DFT results

At the the learned potential PET-MAD, at its own relaxed structure and not DFT's level, the Ta-Ru compound Ta2Ru in P4/mmm shows a volume in a learned potential, at its own relaxed structure of 16.50 Å³ per atom, a formation energy in a learned potential, at its own relaxed structures of -0.287 eV per atom and an energy above rivals in a learned potential, at its own relaxed structures of 36 meV per atom. At the the learned potential PET-OMat, at its own relaxed structure and not DFT's level, TlNiInI6 (thallium nickel indium iodide) in P-1 shows a volume in a learned potential, at its own relaxed structure of 55.10 Å³ per atom, a formation energy in a learned potential, at its own relaxed structures of -0.440 eV per atom and an energy above rivals in a learned potential, at its own relaxed structures of 4 meV per atom. At the the learned potential PET-MAD, at its own relaxed structure and not DFT's level, PdSiSe3 in C2/m shows a volume in a learned potential, at its own relaxed structure of 26.81 Å³ per atom, a formation energy in a learned potential, at its own relaxed structures of -0.482 eV per atom and an energy above rivals in a learned potential, at its own relaxed structures of 6 meV per atom. When Pt5Se4 (P21/c) is measured, the volume is 18.35 Å³/atom (diffraction) and the formation enthalpy is -265.4 kJ/mol (298 K). According to the learned potential PET-MAD, at its own relaxed structure and not DFT's, luberoite (Pt5Se4) has a volume in a learned potential, at its own relaxed structure of 19.46 Å³ per atom, a formation energy in a learned potential, at its own relaxed structures of -0.103 eV per atom and an energy above rivals in a learned potential, at its own relaxed structures of 270 meV per atom. According to the learned potential PET-MAD, at its own relaxed structure and not DFT's, ScWP2 (scandium tungsten phosphide) in P2_1/c has a volume in a learned potential, at its own relaxed structure of 16.59 Å³ per atom, a formation energy in a learned potential, at its own relaxed structures of -0.930 eV per atom and an energy above rivals in a learned potential, at its own relaxed structures of 125 meV per atom. At the the learned potential PET-OMATPES, at its own relaxed structure and not DFT's level, Cr2Si (chromium silicide) in C2/c shows a volume in a learned potential, at its own relaxed structure of 11.35 Å³ per atom, a formation energy in a learned potential, at its own relaxed structures of -0.260 eV per atom and an energy above rivals in a learned potential, at its own relaxed structures of 73 meV per atom. At the the learned potential PET-MAD, at its own relaxed structure and not DFT's level, MgPtP in R-3m shows a volume in a learned potential, at its own relaxed structure of 18.61 Å³ per atom, a formation energy in a learned potential, at its own relaxed structures of -0.570 eV per atom and an energy above rivals in a learned potential, at its own relaxed structures of 284 meV per atom. According to the learned potential PET-MAD, at its own relaxed structure and not DFT's, ZrTiGe2N5 in Pmc2_1 has a volume in a learned potential, at its own relaxed structure of 11.05 Å³ per atom, a formation energy in a learned potential, at its own relaxed structures of -0.698 eV per atom and an energy above rivals in a learned potential, at its own relaxed structures of 297 meV per atom. When HfO2 (P21/c) is measured, the volume is 11.53 Å³/atom (diffraction). When HfO2 (phase not stated) is measured, the formation enthalpy is -271.5 kcal/mol (298 K). At the the learned potential PET-MAD, at its own relaxed structure and not DFT's level, anatase HfO2 in I41/amd shows a volume in a learned potential, at its own relaxed structure of 14.05 Å³ per atom, a formation energy in a learned potential, at its own relaxed structures of -3.757 eV per atom and an energy above rivals in a learned potential, at its own relaxed structures of 53 meV per atom. According to the learned potential PET-MAD, at its own relaxed structure and not DFT's, SbSe3 in P2_1 has a volume in a learned potential, at its own relaxed structure of 31.42 Å³ per atom, a formation energy in a learned potential, at its own relaxed structures of -0.122 eV per atom and an energy above rivals in a learned potential, at its own relaxed structures of 55 meV per atom. Measurements on HfMo2 (Fd-3m) find a volume of 18.13 Å³/atom (diffraction) and a formation enthalpy of -19.2 kJ/mol (powder, high-temperature direct synthesis calorimetry). According to the learned potential PET-MAD, at its own relaxed structure and not DFT's, the Hf-Mo compound HfMo2 in I4/mmm has a volume in a learned potential, at its own relaxed structure of 17.38 Å³ per atom, a formation energy in a learned potential, at its own relaxed structures of -0.139 eV per atom and an energy above rivals in a learned potential, at its own relaxed structures of 23 meV per atom. According to the learned potential PET-MAD, at its own relaxed structure and not DFT's, Pd4B5 (palladium boride) in P2/m has a volume in a learned potential, at its own relaxed structure of 11.05 Å³ per atom, a formation energy in a learned potential, at its own relaxed structures of -0.032 eV per atom and an energy above rivals in a learned potential, at its own relaxed structures of 153 meV per atom. Measurements on ZrF4 (P42/m) find a volume of 12.04 Å³/atom (293 K, diffraction). Measurements on ZrF4 (monoclinic, C2/c) find a formation enthalpy of -1911.3 kJ/mol (298 K). At the the learned potential PET-MAD, at its own relaxed structure and not DFT's level, ZrF4 (zirconium fluoride) in Imma shows a volume in a learned potential, at its own relaxed structure of 12.50 Å³ per atom, a formation energy in a learned potential, at its own relaxed structures of -4.012 eV per atom and an energy above rivals in a learned potential, at its own relaxed structures of 43 meV per atom. At the the learned potential PET-MAD, at its own relaxed structure and not DFT's level, LaCuZrN2 (lanthanum copper zirconium nitride) in P2_1/m shows a volume in a learned potential, at its own relaxed structure of 14.24 Å³ per atom. At the the learned potential PET-MAD, at its own relaxed structure and not DFT's level, the Cu-Bi compound Cu3Bi4 in P-3 shows a volume in a learned potential, at its own relaxed structure of 25.68 Å³ per atom, a formation energy in a learned potential, at its own relaxed structures of 0.092 eV per atom and an energy above rivals in a learned potential, at its own relaxed structures of 92 meV per atom. At the the learned potential PET-OMATPES, at its own relaxed structure and not DFT's level, Ni2Se3 in Pmmn shows a volume in a learned potential, at its own relaxed structure of 22.01 Å³ per atom, a formation energy in a learned potential, at its own relaxed structures of -0.207 eV per atom and an energy above rivals in a learned potential, at its own relaxed structures of 145 meV per atom. At the the learned potential PET-OMATPES, at its own relaxed structure and not DFT's level, ZnCrF4 (zinc chromium fluoride) in P3 shows a volume in a learned potential, at its own relaxed structure of 11.96 Å³ per atom, a formation energy in a learned potential, at its own relaxed structures of -2.693 eV per atom and an energy above rivals in a learned potential, at its own relaxed structures of 43 meV per atom. At the the learned potential PET-MAD, at its own relaxed structure and not DFT's level, the Y-Al compound Y2Al in P6_3/mmc shows a volume in a learned potential, at its own relaxed structure of 26.02 Å³ per atom, a formation energy in a learned potential, at its own relaxed structures of -0.345 eV per atom and an energy above rivals in a learned potential, at its own relaxed structures of 10 meV per atom. At the the learned potential PET-MAD, at its own relaxed structure and not DFT's level, Ba2PdMoTe4 (barium palladium molybdenum telluride) in P-1 shows a volume in a learned potential, at its own relaxed structure of 32.87 Å³ per atom, a formation energy in a learned potential, at its own relaxed structures of -1.035 eV per atom and an energy above rivals in a learned potential, at its own relaxed structures of 226 meV per atom. At the the learned potential PET-MAD, at its own relaxed structure and not DFT's level, BaAuInO4 (barium gold indium oxide) in P4_1 shows a volume in a learned potential, at its own relaxed structure of 16.70 Å³ per atom, a formation energy in a learned potential, at its own relaxed structures of -1.612 eV per atom and an energy above rivals in a learned potential, at its own relaxed structures of 88 meV per atom. At the the learned potential PET-MAD, at its own relaxed structure and not DFT's level, SrIn2GeO6 in P2_1/c shows a volume in a learned potential, at its own relaxed structure of 14.14 Å³ per atom, a formation energy in a learned potential, at its own relaxed structures of -2.122 eV per atom and an energy above rivals in a learned potential, at its own relaxed structures of 90 meV per atom. At the the learned potential PET-MAD, at its own relaxed structure and not DFT's level, Ir3B (iridium boride) in Cmcm shows a volume in a learned potential, at its own relaxed structure of 12.43 Å³ per atom, a formation energy in a learned potential, at its own relaxed structures of -0.006 eV per atom and an energy above rivals in a learned potential, at its own relaxed structures of 172 meV per atom. At the the learned potential PET-OMATPES, at its own relaxed structure and not DFT's level, V3Sb4 (vanadium antimonide) in C2/m shows a volume in a learned potential, at its own relaxed structure of 21.11 Å³ per atom, a formation energy in a learned potential, at its own relaxed structures of -0.054 eV per atom and an energy above rivals in a learned potential, at its own relaxed structures of 129 meV per atom. Experiment gives Bi2O3 (P-421c) a volume of 16.88 Å³/atom (diffraction). Experiment gives Bi2O3 (P21/c) a formation enthalpy of -571 kJ/mol, or -1.18 eV/atom (298 K). At the the learned potential PET-MAD, at its own relaxed structure and not DFT's level, Bi2O3 (bismuth oxide) in Pnma shows a volume in a learned potential, at its own relaxed structure of 18.07 Å³ per atom, a formation energy in a learned potential, at its own relaxed structures of -1.247 eV per atom and an energy above rivals in a learned potential, at its own relaxed structures of 36 meV per atom. As measured, Ga (Cmcm) has a volume of 18.63 Å³/atom (220 K, diffraction). According to the learned potential PET-MAD, at its own relaxed structure and not DFT's, Ga in I4/mmm has a volume in a learned potential, at its own relaxed structure of 22.30 Å³ per atom, a formation energy in a learned potential, at its own relaxed structures of 0.088 eV per atom and an energy above rivals in a learned potential, at its own relaxed structures of 88 meV per atom. According to the learned potential PET-MAD, at its own relaxed structure and not DFT's, the Ta-Sn compound Ta6Sn5 in Immm has a volume in a learned potential, at its own relaxed structure of 19.81 Å³ per atom, a formation energy in a learned potential, at its own relaxed structures of -0.032 eV per atom and an energy above rivals in a learned potential, at its own relaxed structures of 26 meV per atom. At the the learned potential PET-MAD, at its own relaxed structure and not DFT's level, La2Rh3C2 in P1 shows a volume in a learned potential, at its own relaxed structure of 17.09 Å³ per atom, a formation energy in a learned potential, at its own relaxed structures of -0.391 eV per atom and an energy above rivals in a learned potential, at its own relaxed structures of 180 meV per atom. At the the learned potential PET-MAD, at its own relaxed structure and not DFT's level, TiTaO3 in P21/m shows a volume in a learned potential, at its own relaxed structure of 11.38 Å³ per atom, a formation energy in a learned potential, at its own relaxed structures of -2.856 eV per atom and an energy above rivals in a learned potential, at its own relaxed structures of 63 meV per atom. At the the learned potential PET-MAD, at its own relaxed structure and not DFT's level, Mg3TeO5 in P-1 shows a volume in a learned potential, at its own relaxed structure of 11.63 Å³ per atom, a formation energy in a learned potential, at its own relaxed structures of -2.256 eV per atom and an energy above rivals in a learned potential, at its own relaxed structures of 127 meV per atom. According to the learned potential PET-OMATPES, at its own relaxed structure and not DFT's, La2GeVN5 in Ima2 has a volume in a learned potential, at its own relaxed structure of 13.64 Å³ per atom, a formation energy in a learned potential, at its own relaxed structures of -1.113 eV per atom and an energy above rivals in a learned potential, at its own relaxed structures of 74 meV per atom. According to the learned potential PET-OMATPES, at its own relaxed structure and not DFT's, MnAl2 in P-3m1 has a volume in a learned potential, at its own relaxed structure of 14.35 Å³ per atom, a formation energy in a learned potential, at its own relaxed structures of -0.166 eV per atom and an energy above rivals in a learned potential, at its own relaxed structures of 125 meV per atom. At the the learned potential PET-OMATPES, at its own relaxed structure and not DFT's level, the U-Ni-Ir compound U2NiIr3 in P6_3/mmc shows a volume in a learned potential, at its own relaxed structure of 16.89 Å³ per atom, a formation energy in a learned potential, at its own relaxed structures of -0.615 eV per atom and an energy above rivals in a learned potential, at its own relaxed structures of 7 meV per atom.